Calculated properties

MgHgPb2P4 in I-4, on the lattice of MgHgSn2P4 by HSEsol → calculated smallest direct gap 0.464 eV
anatase (TiO2), +2.25% shear strain between [001] and [110] by HSE → calculated smallest direct gap 4.022 eV, energy relative to the unstrained cell 0.941 meV/atom, shear stress 1.165 GPa [experiment: unstrained TiO2 (anatase, I41/amd): smallest direct gap 3.5 eV]
ZrNi2Cu3 intermetallic in P6/mmm by HSE (remark: doubtful: the average over energy may be far from the value at the Fermi level itself, and can even change the other way) → density of states within about 0.2 eV of the Fermi level 0.306 states/eV per atom
MgZn6S6Se in R3m, +2% biaxial strain in the (0001) plane, other dimensions held by HSE → calculated band gap 2.69 eV
PbHg2SSe2 in Cmc21 by GGA-PBEsol → formation energy -0.21 eV/atom
titanium nickel germanide Ti3Ni4Ge4 in Immm, +0.5% biaxial strain in the (001) plane by GGA-PBEsol → calculated band gap 0.00 eV
CsO2I in C2/c by GGA-PBEsol → refractive index at 193 nm 1.770, extinction coefficient at 193 nm 0.539, long-wavelength refractive index (mean over directions) 2.031
lead tin sulfide PbSn2S3 in P-3m1, -2.25% uniaxial strain along [1-100], other dimensions held by optPBE-vdW → energy relative to the unstrained cell 4.016 meV/atom, uniaxial stress, positive in tension -2.143 GPa
manganese copper selenide Mn3Cu3Se8 in R-3m, spins up-up-down by DFT-LDA → magnetic moment 0.15 μB/atom
paramontroseite VO2 in Pnma, -1% uniaxial strain along [001] by GGA-PBEsol → magnetic moment 0.33 μB/atom
MnRhZn6 intermetallic in Fm-3m by MACE-MPA-0 (machine-learned potential) → formation energy -0.17 eV/atom
cadmium mercury zinc oxide CdHgZn4O6 in P3m1 by MACE-MPA-0+D3(BJ) (machine-learned potential) → elastic constant C11 143.5 GPa, elastic constant C12 90.21 GPa, elastic constant C13 91.04 GPa, elastic constant C33 206.8 GPa, elastic constant C44 -0.79 GPa
WAs in Pnma, +3% biaxial strain in the (001) plane by r²SCAN → density of states within about 0.2 eV of the Fermi level 0.410 states/eV per atom, energy relative to the unstrained cell 19.40 meV/atom, mean in-plane stress, positive in tension 5.703 GPa
CaPbTeO6 in P312, on the lattice of SrPbTeO6 by DFT-LDA → electron effective mass 0.38 m_e
MgNa2SnS4 in P-42m by rSCAN (remark: doubtful) → hole mass (harmonic mean over directions) 1.900 m_e
VFe2Pd6 in Fmmm, -3% uniaxial strain along [001], other dimensions held by GGA-PBEsol (remark: doubtful) → magnetic moment 0.59 μB/atom
HfNi3 in Pmmn, on the lattice of NbNi3 by GGA-PBEsol → density of states within about 0.2 eV of the Fermi level 0.471 states/eV per atom, shear modulus (Hill average) 89.32 GPa, Young's modulus (Hill average) 239.3 GPa, Poisson's ratio (Hill average) 0.340, longitudinal speed of sound in a polycrystal 5.453 km/s, transverse speed of sound in a polycrystal 2.687 km/s
strontium phosphide SrP6 in Pm-3m by GGA-PBEsol → volume 26.1 Å³/atom
CO2 in C2221 by r²SCAN (remark: doubtful) → hole mass (harmonic mean over directions) 2.290 m_e
NbAl5 intermetallic in R32 by TM → density of states within about 0.2 eV of the Fermi level 0.245 states/eV per atom
Gd3Pb7 intermetallic in Cmmm, on the lattice of Gd3Sn7 by HSEsol → density of states within about 0.2 eV of the Fermi level 0.338 states/eV per atom, spin polarisation near the Fermi level -3.28 %, largest spin moment on one atom 7.140 μB
Zr8Rh in I4/mmm, on the lattice of Nb8Rh by HSE → calculated band gap 0.00 eV
lutetium tungsten nitride LuWN3 in C2/m by LC-ωPBE → calculated smallest direct gap 6.932 eV
bismuth telluride BiTe in P63/mmc by GGA-PBEsol → formation energy -0.03 eV/atom [experiment: BiTe (P-3m1): formation enthalpy -34 kJ/mol (298 K, EMF of concentration cells)]